Computed values

SrHgSn in P63mc was studied in PBEsol (remark: without LO-TO splitting), where its top zone-centre optical mode equals 139 cm-1.
C1 Mg1 N2 in R$\bar{3}$m, no. 166 (under biaxial strain of +2% in the (0001) plane) was studied in r2SCAN (remark: without LO-TO splitting), where its top zone-centre optical mode equals 2121 cm-1.
Within MACE-MPA-0 (machine-learned potential), Mg2 Mo1 Pt3 in P4/mmm, no. 123 (remark: without LO-TO splitting) is found to have a top zone-centre optical mode of 285 cm-1.
Within HSE06, At2 Ba1 H2 O2 Zn1 in Cm, no. 8 (remark: without LO-TO splitting) is found to have a top zone-centre optical mode of 3796 cm-1.
La1 P2 Rh2 in I4/mmm, no. 139 was studied in HSEsol (remark: without LO-TO splitting), where its top zone-centre optical mode equals 381 cm-1.
Hg1 Pb3 S4 in P4/mmm, no. 123 was studied in vdW-DF (remark: without LO-TO splitting), where its top zone-centre optical mode equals 248 cm-1.
Ga3P2Sb in I-4m2 was studied in PBEsol (remark: without LO-TO splitting), where its top zone-centre optical mode equals 344 cm-1. Experimentally, Ga3P2Sb (alloy, F-43m) has a highest zone-centre phonon of 335 cm⁻¹ (film, Raman scattering).
CuAgBi in P63mc was studied in r2SCAN (remark: without LO-TO splitting), where its top zone-centre optical mode equals 166 cm-1.
Within PET-MAD-S 1.6 (machine-learned potential), Hg2 Te5 Zn3 in R3m, no. 160 (lattice fixed to that of Cd$_3$Hg$_2$Te$_5$) (remark: without LO-TO splitting) is found to have a top zone-centre optical mode of 169 cm-1.
GaNbO4 in C2/m (+1.5% biaxial strain in the (010) plane) was studied in HSE06 (remark: without LO-TO splitting), where its top zone-centre optical mode equals 913 cm-1.
Within PBEsol, C1 Ga1 La1 O1 in R$\bar{3}$m, no. 166 (remark: without LO-TO splitting) is found to have a top zone-centre optical mode of 636 cm-1.
Within PBEsol, BaSr2O3 in Immm (remark: without LO-TO splitting) is found to have a top zone-centre optical mode of 488 cm-1.
Within PBEsol, Mg6NiPtPd4 in I4/mmm (-1.6% uniaxial strain along [001]) (remark: without LO-TO splitting) is found to have a top zone-centre optical mode of 327 cm-1.
Within MACE-MPA-0 (machine-learned potential), MnAu2 in Immm (on the lattice of MnPt2) (remark: without LO-TO splitting) is found to have a top zone-centre optical mode of 228 cm-1.
Within HSE06, Co1 Ta2 in I4/mcm, no. 140 (remark: without LO-TO splitting) is found to have a top zone-centre optical mode of 327 cm-1.
As3 Ga6 P2 Sb1 in P$\bar{4}$m2, no. 115 (under biaxial strain of +1% in the (001) plane) was studied in SevenNet-0 (machine-learned potential) (remark: without LO-TO splitting), where its top zone-centre optical mode equals 319 cm-1.
Within GFN1-xTB (tight binding), hexagonal diamond Si in P63/mmc (+1% uniaxial strain along [0001], other dimensions held) (remark: without LO-TO splitting) is found to have a top zone-centre optical mode of 433 cm-1. When unstrained Si (4-layer polytype, P63/mmc) is measured, the highest zone-centre phonon is 516 cm⁻¹ (powder, Raman at room temperature).
Sc4PSe3 in Pm-3m (+1% biaxial strain in the (111) plane) was studied in r2SCAN (remark: without LO-TO splitting), where its top zone-centre optical mode equals 279 cm-1.
Within r2SCAN, MgSnO3 in Cmcm (remark: without LO-TO splitting) is found to have a top zone-centre optical mode of 683 cm-1.
PbBrI in R-3m (at 1 GPa) was studied in HSE06+D3 (remark: without LO-TO splitting), where its top zone-centre optical mode equals 138 cm-1.
As2 Cd1 in I4$_1$22, no. 98 was studied in r2SCAN (remark: without LO-TO splitting), where its top zone-centre optical mode equals 255 cm-1.
Ba3Bi2O5Se in P4/mmm (on the lattice of Ba3In2O5Se) was studied in r2SCAN (remark: without LO-TO splitting), where its top zone-centre optical mode equals 544 cm-1.
Within PET-OMAD-S (machine-learned potential), Ba1 Ga3 Sn1 in I4mm, no. 107 (remark: without LO-TO splitting) is found to have a top zone-centre optical mode of 174 cm-1.
Cd1 Mg3 O4 in Pmmm, no. 47 (+1.5% uniaxial strain parallel to [100]) was studied in PBEsol (remark: without LO-TO splitting), where its top zone-centre optical mode equals 559 cm-1.
Within rVV10, Ag2 Br3 Cl1 in Pm, no. 6 (remark: without LO-TO splitting) is found to have a top zone-centre optical mode of 212 cm-1.
Cd1 Cu2 Se3 Sn1 Te1 in Cm, no. 8 (under biaxial strain of -1% in the (010) plane) was studied in PBEsol (remark: without LO-TO splitting), where its top zone-centre optical mode equals 220 cm-1.
Within PET-OMat-S (machine-learned potential), Hf2 Ni1 in I4/mcm, no. 140 (remark: without LO-TO splitting) is found to have a top zone-centre optical mode of 224 cm-1.
Within PBEsol, CdZn3S4 in P-4m2 (on the lattice of CdZn3Se4) (remark: without LO-TO splitting) is found to have a top zone-centre optical mode of 271 cm-1.
Cd7 Mg1 S1 Se7 in P3m1, no. 156 (under biaxial strain of -1% in the (0001) plane) was studied in PBEsol (remark: without LO-TO splitting), where its top zone-centre optical mode equals 304 cm-1.
CdZnGe in Cmcm was studied in PBEsol (remark: doubtful: the cell's symmetry or starting geometry may have kept it from a lower structure; without LO-TO splitting), where its top zone-centre optical mode equals 230 cm-1.
Cd1 Ir4 Si2 Sr4 Tl1 in I4mm, no. 107 was studied in PET-OMat-S (machine-learned potential) (remark: without LO-TO splitting), where its top zone-centre optical mode equals 365 cm-1.
Within r2SCAN, Ag3 F1 O4 S1 in P$\bar{4}$3m, no. 215 (at 16 gigapascals) (remark: without LO-TO splitting) is found to have a top zone-centre optical mode of 1133 cm-1.